At the RPA@r2SCAN level, NaLiB2C2 [Pmm2] shows an energy relative to the composition-weighted average of NaBC and LiBC in their P-6m2 forms of 30.27 meV per atom. At the SOGGA11 level, a substitutional Zn impurity at the Al site (13-fold site) in β-Al9Mn3Si (1 out of 18) (remark: doubtful) shows a substitution energy E_sub of 0.16 eV. According to PBEsol, Cs2O4Se [Fmmm, no. 69] has an atomic volume of 17.2 Å³ per atom. When Cs2O4Se (Pnma) is measured, the volume is 21.58 Å³/atom (diffraction). At the r²SCAN level, a substitutional C impurity at the B site in BInZr3 [Pm-3m, no. 221] (12.5% C substitution) shows a density of states within about 0.4 eV of the Fermi energy of 0.519 states/eV per atom. According to r²SCAN, the MoPt5(100) surface [Cmmm, no. 65] (7.8 Å thick film) has a surface energy of 2.21 J m-2. According to r2SCAN+SOC, Au4Cu2Li2Zn [C2/m] has an atomic volume of 14.7 Å³ per atom. According to r²SCAN, the Ti2W(010) surface [P21/m, no. 11] (8.9 Å thick film) has a density of states within about 0.2 eV of the Fermi energy of 1.175 states/eV per atom. At the rVV10 level, BrClZr [P21/m, no. 11] (remark: without LO-TO splitting) shows a highest phonon wavenumber at q = 0 (without LO–TO splitting) of 313 cm-1.